[optB86b-vdW] yttrium lutetium aluminum oxide (Y2LuAlO) in P4/mmm, No. 123, external pressure of 10 GPa: atomic volume = 18.5 Å3/atom
[PET-OMAD-S (machine-learned potential)] AlB2-type MgB2: atomic volume = 9.5 Å3/atom; vs lab value: volume 9.68 Å³/atom (diffraction)
[PBEsol] CuAu-ordered GaAlN2, external pressure of 3 GPa: atomic volume = 10.8 Å3/atom
[PBEsol] In4NAs3 in R3m, No. 160: atomic volume = 24.8 Å3/atom